Simulation summary

NaH3Se2O6 (P21/c) was studied in DFT (r2SCAN), where its unit-cell parameter a equals 5.794 Å, its unit-cell edge length b equals 4.848 Å, its c lattice constant equals 11.549 Å and its beta equals 118.22 deg.

Sr2SnS3F2 (Pnma) was studied in hybrid DFT (HSE06), where its computed E_g (direct) equals 3.28 eV.

diantimony trioxide (#227) was studied in BEEF-vdW, where its unit-cell parameter a equals 11.766 Å. Experimentally, Sb2O3 (Fd-3m) has a = 11.152 Å (senarmontite, cubic, 299 K).

Within G0W0 and the Wannier-Mott model, for the lowest exciton, which may be dark or indirect, dithallium sulfide (#146) (geometry: r2SCAN-rVV10) (remark: estimated for the indirect exciton, with the direct one at 1.66 eV, and with the binding by the Wannier–Mott model) is found to have a computed optical band gap of 1.54 eV. When it is measured, the band gap is 1.12 eV (anti-CdI2-type superstructure, optical absorption).

ScOs₂ intermetallic (#194) was studied in HSEsol, where its atomic volume equals 16.1 Å³/atom.

Within MACE-MPA-0 (a learned potential that was trained on PBE), at its own relaxed structure and not DFT's, Ti2Ag (I4/mmm) is found to have an atomic volume of 17.2 Å³/atom.

cubic strontium difluoride was studied in r²SCAN, Reuss's bound at 300 K, where its bulk modulus B equals 69 GPa. When SrF2 (Fm-3m) is measured, the bulk modulus is 69.1 GPa (isothermal, piston-cylinder compression).

Within MS2, bcc columbium is found to have a bulk modulus B of 180 GPa. Experiment gives it a bulk modulus of 170.2 GPa (bcc).